Calculated properties

Q: What does GW (G0W0 from PBE) give for CdZnSe2 [P-4m2]?
A: The calculated smallest direct gap is 1.571 eV.
In experiments on CdZnSe2 (alloy, F-43m), the band gap is 2.1 eV (experimental value quoted from Adachi's 2009 compilation).

Task: estimate the PBEsol result for B2 TiRu [Pm-3m].
Answer: volume 14.1 Å³ per atom
When it is measured, the volume is 14.42 Å³/atom (diffraction).

Q: What does PBEsol give for tetragonal Pd2BC2 [I4/mmm]?
A: The formation energy is 0.83 eV per atom.

Q: What does r2SCAN give for rhombohedral BaHgO2 [R-3m] ((0001) biaxial strain, ε = -1%)?
A: The energy relative to the unstrained cell is 1.250 meV/atom and the mean in-plane stress, positive in tension is -0.663 GPa.

Task: estimate the PBEsol result for calcite-type ScBO3 [R-3c] (on the lattice of InBO3).
Answer: mean distance to the nearest neighbour 1.549 Å and mean distance from the Sc site to its 6 nearest neighbours 2.166 Å

Task: estimate the rSCAN result for tetragonal RuPd [P4/mmm] (remark: doubtful: it includes the strain energy of another functional's geometry).
Answer: energy of mixing from Pd and Ru in the Fm-3m structure 222.9 meV/atom

Q: What does r2SCAN give for rock-salt LuS [Fm-3m]?
A: The volume is 19.2 Å³ per atom.
As measured, LuS (Fm-3m) has a volume of 19.21 Å³/atom (diffraction).

Task: estimate the LDA result for halite (sodium chloride).
Answer: volume 20.5 Å³ per atom
When it is measured, the volume is 22.43 Å³/atom (298 K, diffraction).

Task: estimate the PBEsol result for α-alane ((0001) in-plane biaxial strain of +1.5%, no out-of-plane cell relaxation).
Answer: energy relative to the unstrained cell 0.820 meV/atom

Task: estimate the PET-OMat-S (machine-learned potential) result for cubic boron nitride (BN) [F-43m].
Answer: mean lattice thermal conductivity at 300 K 760.5 W/(m K) and mean lattice thermal conductivity at 300 K with a single isotope of each element 1572 W/(m K)
When it is measured, the thermal conductivity is 6 W/(cm K) (cubic, polycrystal).

Q: What does optB86b-vdW give for rutile GeO2 [P42/mnm] (+0.5% biaxial strain in the (001) plane)?
A: The volume is 9.6 Å³ per atom.
When unstrained GeO2 (P42/mnm) is measured, the volume is 9.21 Å³/atom (diffraction).

Q: What does PET-OMAD-S (machine-learned potential) give for Heusler LuPd2Pb [Fm-3m]?
A: The volume is 19.0 Å³ per atom.

Task: estimate the r2SCAN result for fluorite-type lanthanum dihydride ((001) in-plane biaxial strain of +3%, no out-of-plane cell relaxation).
Answer: density of states within about 0.2 eV of the Fermi level 0.321 states/eV per atom, mean Fermi velocity 5.134 10⁵ m/s, Drude plasma energy (mean over directions) 3.812 eV, Drude plasma energy (in the basal plane) 3.764 eV, Drude plasma energy (along c) 3.906 eV and resistivity times mean free path, ρλ (mean over directions) 18.11 10⁻¹⁶ Ω m²
In the lab, LaH2 (Fm-3m) shows a plasma energy of 3.88 eV (film, ellipsometry).

Task: estimate the LDA result for CsCl-type RhY (remark: without LO-TO splitting).
Answer: highest zone-center phonon frequency 149 cm⁻¹

Task: estimate the r2SCAN result for rhombohedral La2C [R-3m].
Answer: resistivity times mean free path, ρλ (in the basal plane) 16.03 10⁻¹⁶ Ω m² and resistivity times mean free path, ρλ (along c) 34.49 10⁻¹⁶ Ω m²

Q: What does PBEsol give for rock-salt calcium selenide [Fm-3m] (external pressure of 1.5 GPa)?
A: The lattice constant a is 5.810 Å, the density is 4.032 g/cm³, the mean distance to the nearest neighbour is 2.905 Å, the shortest distance from Se to its first shell of neighbours is 2.905 Å, the longest distance from Se to its first shell of neighbours is 2.905 Å and the change in volume is -2.656 %.
When CaSe (Fm-3m) at ambient pressure is measured, the density is 3.82 g/cm³. When CaSe (rocksalt, Fm-3m) at ambient pressure is measured, a = 5.91 Å.

Q: What does PBEsol give for rutile tin dioxide [P4_2/mnm] ((001) biaxial strain, ε = -1.5%)?
A: The bulk modulus is 212 GPa.
When unstrained SnO2 (P42/mnm) is measured, the bulk modulus is 203 GPa (polycrystal, ultrasonic).

Task: estimate the PBE result for trigonal HfSiC2 [P3m1] (uniaxial strain ε = +2% along [1-100]).
Answer: mean electron effective mass 0.35 electron masses

Task: estimate the Stillinger-Weber (force field) result for zinc-blende cadmium selenide ((001) biaxial strain, ε = -1.6%).
Answer: volume 27.2 Å³ per atom
As measured, unstrained CdSe (P63mc) has a volume of 28.05 Å³/atom (diffraction).

Task: estimate the SevenNet-l3i5 (machine-learned potential) result for D022 titanium trialuminide.
Answer: volume 15.9 Å³ per atom

Task: estimate the r2SCAN result for silicon-II.
Answer: resistivity at 300 K 7.7 μΩ cm

Task: estimate the PET-OMAD-S (machine-learned potential) result for sinoite (disilicon dinitride oxide) (external pressure of 8 GPa).
Answer: bulk modulus 81 GPa

Task: estimate the LDA result for cubic BaSr [Pm-3m].
Answer: volume 51.2 Å³ per atom

Task: estimate the GFN1-xTB (tight binding) result for InGaP2 [P3m1] (+1.2% uniaxial strain along [0001]).
Answer: energy relative to the unstrained cell 1.368 meV/atom and uniaxial stress, positive in tension 1.513 GPa

Task: estimate the PET-OMat-S (machine-learned potential) result for trigonal WMoC [P3m1].
Answer: elastic constant C44 127.2 GPa, Poisson's ratio (Hill average) 0.286, longitudinal speed of sound in a polycrystal 6.029 km/s, transverse speed of sound in a polycrystal 3.302 km/s and elastic Debye temperature 470.6 K

Q: What does PBEsol give for rhombohedral GaBAsSb [R3m] ((0001) biaxial strain, ε = +0.8%)?
A: The bulk modulus is 78 GPa.

Task: estimate the PBE result for Ta2RuPt [I4/mmm].
Answer: density of states within about 0.2 eV of the Fermi level 0.661 states/eV per atom and mean Fermi velocity 5.731 10⁵ m/s

Task: estimate the r2SCAN+SOC result for hexagonal TaVC2 [P-6m2].
Answer: formation energy -0.51 eV per atom

Q: What does LDA give for tetragonal AlInSb2 [P-4m2]?
A: The mean electron effective mass is 0.04 electron masses.

Q: What does r2SCAN give for rhombohedral dititanium carbide (Ti2C) [R-3m]?
A: The resistivity at 300 K is 29.8 μΩ cm.

Task: estimate the PET-OMAD-S (machine-learned potential) result for cubic Y4Bi3As [Pm-3m].
Answer: formation energy -1.06 eV per atom

Q: What does LDA give for orthorhombic InGaBP3 [Imm2] (with the lattice vectors of InGaBAs3)?
A: The calculated smallest direct gap is 0.340 eV.